DFT results

At the diffusion Monte Carlo on cohesion (with LDA's fixed nodes, against r2SCAN+rVV10) level, CaBePH (P3m1) shows a change in cohesive energy on going from DFT to diffusion QMC of -0.32 eV per atom. According to DFT (PBE), AlOCl (F-43m, cubic) has an average volume per atom of 16.0 Å3/atom. When AlOCl (Pmmn) is measured, the volume is 16.71 Å³/atom (diffraction). According to PET-MAD, harmonic (on a structure that the potential relaxed and DFT didn't), KCd<sub>4</sub>P<sub>3</sub> (P4/mmm, tetragonal) has a lowest Γ-point optical phonon frequency from a machine-learned potential (negative if imaginary) of 42 1/cm, a MLIP highest zone-center phonon frequency without the non-analytical correction of 266 1/cm, a lowest cell-doubling zone-boundary phonon frequency (MLIP, imaginary modes shown as negative) of 7 1/cm, an imaginary soft-mode frequency from an ML potential (most negative value, 0 if none) of 0 1/cm, a maximum phonon frequency (machine-learning potential) of 275 1/cm and a first moment of the normalised phonon DOS from a machine-learned potential of 133 1/cm. According to DFT (r2SCAN), Lu<sub>2</sub>Ni<sub>3</sub>Ga (R-3m, rhombohedral) has an average volume per atom of 15.2 Å3/atom. According to DFT (r2SCAN), Mn5Sb2O12 (R-3) has a calculated E<sub>g</sub> of 0.84 eV. According to DFT (r2SCAN), Mg<sub>2</sub>Zr<sub>5</sub>Pt (I4/mcm, tetragonal) has a crystallographic density D<sub>x</sub> of 6.56 g/cm3, an E<sub>compound</sub> − E<sub>competing</sub> phases of 175 meV/atom, a cohesive energy E<sub>c</sub> of 4.85 eV per atom and a Fermi-level density of states of 1.11 per eV per atom. According to DFT (r2SCAN), Fe<sub>7</sub>Pd (Im-3m, cubic) has a largest atom-resolved magnetic moment of 2.98 Bohr magnetons, a magnetisation μ<sub>0M</sub> of 2.35 T, a spin polarization ratio at the Fermi energy (absolute value) of 25 % and an E(lowest non-FM order) − E(FM) of 200 meV per magnetic atom. According to DFT (r2SCAN), Li<sub>2</sub>VRhAs<sub>2</sub> (P-4m2, tetragonal) has a crystallographic density D<sub>x</sub> of 5.38 g/cm3, an E<sub>compound</sub> − E<sub>competing</sub> phases of 18 meV/atom, a cohesive energy E<sub>c</sub> of 3.87 eV per atom and a Fermi-level density of states of 0.52 per eV per atom. At the DFT (r2SCAN) level, ScNi4Cd (F-43m) shows a crystallographic density D<sub>x</sub> of 8.23 g/cm3, an E<sub>compound</sub> − E<sub>competing</sub> phases of -73 meV/atom, a cohesive energy E<sub>c</sub> of 4.30 eV per atom and a Fermi-level density of states of 0.62 per eV per atom. According to DFT (r2SCAN), Li<sub>2</sub>SiO<sub>3</sub> (Cc, monoclinic) has an average volume per atom of 9.8 Å3/atom. Experimentally, Li2SiO3 (Cmc21) has a volume of 9.83 Å³/atom (298 K, diffraction). According to DFT (r2SCAN), LiCu<sub>2</sub>AsSe<sub>4</sub> (I-4, tetragonal) has a crystallographic density D<sub>x</sub> of 4.97 g/cm3, an E<sub>compound</sub> − E<sub>competing</sub> phases of 21 meV/atom and a cohesive energy E<sub>c</sub> of 3.19 eV per atom. At the DFT (r2SCAN) level, Li<sub>2</sub>BaW<sub>2</sub>O<sub>8</sub> (P-3, trigonal) shows an average volume per atom of 17.4 Å3/atom.